Simulation summary

| formula | space group | case | functional | remark | result | observed |
|---|---|---|---|---|---|---|
| ZrHf$_{4}$S$_{4}$Se$_{6}$ | - | 2D sheet | vdW-DF-cx | - | ionization potential 5.9 eV | - |
| (110) monoclinic Ti$_{8}$C$_{2}$N$_{3}$ surface | C2/m, no. 12 | 15.3 Å thin film | DFT-r2SCAN | - | work function 3.3 eV | - |
| rhombohedral Tl$_{2}$LaRbI$_{6}$ | R3, no. 146 | lead substitutional on thallium (site 1 of 2), on 1 of 6 sublattice sites | DFT-PBEsol | - | net spin moment of the cell 0.999 μB; largest spin moment on one atom 0.246 μB | - |
| Y3Ir2Pd | C2/m | - | TM | - | density of states within about 0.4 eV of the Fermi level 0.459 states/eV per atom | - |
| IrCo2Ni2Al5 | P4mm | (110) surface, 8.2 Å film | DFT-PBEsol | - | net magnetic moment 0.0 μB per atom | - |
| cubic RuMoTaTi | F-43m, no. 216 | neutral antisite ruthenium on the titanium sublattice, supercell of 32 atoms | DFT-r2SCAN | - | density of states within about 0.4 eV of the Fermi level 0.587 states/eV per atom | - |
| (100) monoclinic Al$_{2}$InSb$_{3}$ surface | C2, no. 5 | 6.7 Å thin film | HSE12 | - | calculated band gap 0.8 eV | - |
| (101) tetragonal ZnRuSc$_{4}$ surface | P4/mmm, no. 123 | 12.4 Å thin film | DFT-r2SCAN | - | surface energy 1.6 J/m² | - |
| zircon-type VLuO$_{4}$ | I4$_{1}$/amd, no. 141 | - | DD-RSH-CAM | - | onset of strong absorption (10 per μm) 6.584 eV; reflectance at 589 nm 10.64 %; refractive index at 589 nm 1.968; extinction coefficient at 589 nm 0.000; refractive index at 193 nm 2.685; extinction coefficient at 193 nm 0.072 | - |
| β-GaSe | - | sodium substitutional on selenium, on 1 of 16 sublattice sites | r²SCAN+D3(BJ) | doubtful: the moment doesn't fit the electron count, so bands are partly filled on this k-mesh | net spin moment of the cell 0.778 μB; largest spin moment on one atom 0.076 μB | - |
| rhombohedral CuAuF$_{6}$ | R-3, no. 148 | - | PET-MAD-S 1.6+D3(BJ) (machine-learned potential) | - | shear modulus (Hill average) 19.67 GPa; Young's modulus (Hill average) 47.15 GPa; elastic constant C11 44.89 GPa; elastic constant C12 -2.42 GPa; elastic constant C13 31.78 GPa; elastic constant C33 87.77 GPa | - |
| TiPtPd | Pnma | neutral Pt vacancy, 24-atom cell, from the pure elements | DFT-PBEsol | - | formation energy 2.8 eV | - |
| (101) tetragonal TaLaO$_{4}$ surface | I4$_{1}$/a, no. 88 | 9.7 Å thin film | vdW-DF-C09 | - | electron affinity 1.0 eV | - |
| monoclinic H$_{2}$MnPCO$_{6}$ | C2/m, no. 12 | arsenic substitutional on phosphorus, on 1 of 4 sublattice sites | DFT (LDA) | - | net spin moment of the cell 20 μB; largest spin moment on one atom 4.822 μB | - |
| (11-20) rhombohedral ordered CdS$_{0.4}$Se$_{0.6}$ surface | R3m, no. 160 | 8.5 Å thin film | rev-vdW-DF2 | - | ionization potential 5.9 eV | - |
| tetragonal spinel GeCu$_{2}$O$_{4}$ | - | - | DFT-HSE06 | not the ground state | calculated widest gap near the Fermi level 2.961 eV; calculated gap between filled and empty levels 2.961 eV; largest spin moment on one atom 0.761 μB | ordered moment = 0.89 μB (for Cu, 2 K, neutron powder diffraction) |
| (11-20) rhombohedral AlGa$_{3}$As$_{3}$Sb surface | R3m, no. 160 | 4.1 Å thin film | DFT-HSE06 | - | calculated smallest direct gap 2.299 eV | - |
| hexagonal Ga$_{3}$Pd$_{2}$Sr | P6/mmm, no. 191 | zirconium substitutional on strontium, doped with 25% zirconium | GAM | - | density of states within about 0.4 eV of the Fermi level 0.463 states/eV per atom | - |
| monoclinic CuPS$_{3}$ | C2/m, no. 12 | - | BEEF-vdW | - | volume 23 Å³ per atom | - |
| (100) tetragonal RuNiLaGe$_{2}$ surface | I-4m2, no. 119 | 10.2 Å thin film | r²SCAN+rVV10 | - | surface energy 1.7 J/m² | - |
| cubic NbPbO$_{3}$ | Pm-3m, no. 221 | indium substitutional on lead, doped with 14.3% indium | MS0 | - | density of states within about 0.4 eV of the Fermi level 0.334 states/eV per atom | - |
| rhombohedral YLaO$_{3}$ | R-3, no. 148 | - | r²SCANh | - | volume 16 Å³ per atom | - |
| AgAuAl2O4 | C2/m | - | AM05 | doubtful: it includes the strain energy of another functional's geometry | formation energy -1.9 eV per atom | - |
| YB | R-3m | neutral B vacancy, 28-atom cell, B-rich | DFT-r2SCAN | - | formation energy 2.2 eV | - |
| orthorhombic Nb$_{2}$TiGe$_{6}$ | C222, no. 21 | antimony substitutional on germanium (next to 5 Ge, 2 Nb and 3 Ti), on 1 of 24 sublattice sites | rev-vdW-DF2 | - | density of states within about 0.4 eV of the Fermi level 0.358 states/eV per atom | - |
| cinnabar-type HgO | - | cobalt substitutional on mercury, doped with 8.33% cobalt | SOGGA11-X | doubtful | calculated widest gap near the Fermi level 3.657 eV | undoped HgO (montroydite, Pnma): band gap = 1.9 eV |
| tetragonal RbBrF | I4/mmm, no. 139 | - | SevenNet-l3i5 (machine-learned potential) | - | bulk modulus 18 GPa | - |
| (001) tetragonal Bi$_{2}$NiO$_{6}$ surface | P4$_{2}$/mnm, no. 136 | 19.5 Å thin film | SOGGA | doubtful: it includes the strain energy of another functional's geometry | surface energy 1.1 J/m² | - |
| 2H-NiBaO3 | #194 | As substitutional on Ni (AsNi), 1 of 6 replaced | WC | - | net spin moment of the cell 1 μB; largest spin moment on one atom 0.313 μB | - |
| Nb4AsP3 | Cm | C substituting for As (site 1 of 2), 1 in 4 | DFT-r2SCAN | - | lattice constant a 15.22 Å; lattice constant b 3.346 Å; lattice constant c 11.94 Å; mean distance from the doped site to its 6 nearest neighbours 2.407 Å; change in volume per atom -2.207 % | - |
| AlB3P2As2 | P3m1 | S substituting for P (site 1 of 2), 1 in 8 | DFT-HSE06 | - | density of states within about 0.4 eV of the Fermi level 0.105 states/eV per atom | - |
| HfSe2 | R-3m | sheet, 2 layers | SCAN+rVV10 | - | electron affinity 5.0 eV | - |